First-principles data

[HSEsol] Ba2OTe (space group P4/nmm, tetragonal): E_f = -2.40 eV atom⁻¹
[DFT-r2SCAN] W3FeB4 (space group Pmm2): E_f = -0.33 eV atom⁻¹
[DFT-r2SCAN] MoCsP2Te7 (space group C2, monoclinic): E_f = -0.15 eV atom⁻¹
[HSEsol] NaMgSb (space group P4/nmm): theoretical band gap E_g = 1.59 eV
[DFT-r2SCAN] lanthanum iodide (space group P-6, hexagonal): magnetic moment = 0.00 μB per atom
[DFT-r2SCAN] NaLi2YP2 (sodium lithium yttrium phosphide) (space group P-3m1, trigonal): shear modulus μ = 47.7 GPa, Young modulus = 108 GPa
[DFT-PBE] RbCuO (space group I4/mmm): V/N = 22.8 A^3/atom [observed: volume = 22.04 Å³/atom (diffraction)]
[DFT-r2SCAN] niobium(III) oxide (space group C2/c, monoclinic): density = 6.69 g/cm^3, E_coh = 6.68 eV atom⁻¹, electronic density of states at the Fermi level N(E_F) = 0.37 per eV per atom
[DFT-PBE] Sc2HfO5 (scandium hafnium oxide) (space group Cmcm, orthorhombic): V/N = 13.7 A^3/atom
[r2SCAN+rVV10] CoBO2F (space group C2, monoclinic): maximum magnetic moment on an individual atom = 2.48 μ_B, saturation magnetisation μ_0M_s = 0.00 T, energetic preference for ferromagnetism over the lowest-lying alternative ordering = -27 meV per magnetic atom
[r2SCAN+U] CaFeO2 (calcium iron oxide) (space group I41/amd, tetragonal): maximum magnetic moment on an individual atom = 3.37 μ_B, saturation magnetisation μ_0M_s = 0.00 T, energetic preference for ferromagnetism over the lowest-lying alternative ordering = -34 meV per magnetic atom
[DFT-r2SCAN] PbCuO2 (lead copper oxide) (space group Imma, orthorhombic): density = 8.87 g/cm^3, E_coh = 4.07 eV atom⁻¹
[DFT-PBE] GaPO4 (space group F-43m): E_f = -2.03 eV atom⁻¹ [observed: GaPO4 (trigonal, P3121): formation enthalpy = -1413 kJ/mol, or -2.441 eV/atom]
[DFT-r2SCAN] intermetallic TaWNi3Ir3 (space group P-6m2, hexagonal): V/N = 13.4 A^3/atom
[DD-r2SCANH with spin-orbit coupling] KBiP2O7 (space group P1): DD-r2SCANH minimum direct gap minus fundamental gap = 0.10 eV
[r2SCAN+U] Mn6Li16SeO23 (space group Cm, monoclinic): density = 3.58 g/cm^3, decomposition energy (negative if stable) = 56 meV atom⁻¹
[DFT-r2SCAN] VTa4As4P (space group P63/mmc, hexagonal): E_f = -0.71 eV atom⁻¹
[r2SCAN+U] KCoCl3 (potassium cobalt chloride) (space group R-3c, rhombohedral): E_f = -1.53 eV atom⁻¹
[r2SCAN+U fit to orders, Monte Carlo] BiCoF6 (bismuth cobalt fluoride) (space group P42/mcm, tetragonal), transition: Néel: T_N from exchange constants fitted to spin-configuration energies = 20 K
[DFT-HSE06] Rb2AgTaS4 (rubidium silver tantalum sulfide) (space group Fddd, orthorhombic): theoretical band gap E_g = 3.50 eV
[DFT-PBE] LiPdPtAs (lithium palladium platinum arsenide) (space group P4/nmm, tetragonal): V/N = 14.7 A^3/atom
[DFT-r2SCAN] KAuSe2 (potassium gold selenide) (space group Pmmm, orthorhombic): V/N = 30.1 A^3/atom [observed: KAuSe2 (P4/mbm): volume = 27.16 Å³/atom (diffraction)]
[DFT-r2SCAN] intermetallic Mn6Pt9Zn2Ga2 (space group P4mm, tetragonal): E_f = -0.69 eV atom⁻¹
[DFT-r2SCAN] Mn2PtGa (space group I4/mmm): E_f = -0.51 eV atom⁻¹
[r2SCAN+U] NaCuNiF6 (sodium copper nickel fluoride) (space group P-31c, trigonal): E_f = -2.19 eV atom⁻¹
[r2SCAN+D4] P2BrCl5O (space group P-1, triclinic): E_f = -1.01 eV atom⁻¹
[PET-MAD, by classical dynamics at 300 K] half-Heusler SnCuMg, temperature: 1200: linear thermal expansion coefficient at 300 K from molecular dynamics with a universal interatomic potential = 17.8 ppm/°C
[HSEsol] cesium hexachlorogermanate (space group Fm-3m, cubic): theoretical minimum direct band gap = 3.68 eV, density = 3.41 g/cm^3, decomposition energy (negative if stable) = -51 meV atom⁻¹ [observed: density = 3.45 g/cm³ ((NH4)2PtCl6 type, single crystal)]
[DFT-PBE] 2H-NbLiS2: E_f = -1.34 eV atom⁻¹
[PBE+U linear response, Monte Carlo] iron(II,III) oxide (space group Imma, orthorhombic), transition: Curie: Curie point from linear-response theory = 640 K [observed: Fe3O4 (magnetite, Fd-3m): Curie temperature = 585 °C (approximate)]
[DFT-r2SCAN] BeBON (space group R3m, rhombohedral): E_f = -2.03 eV atom⁻¹
[r2SCAN+U+rVV10] CsMnVBr6 (cesium manganese vanadium bromide) (space group P3m1, trigonal): V/N = 34.3 A^3/atom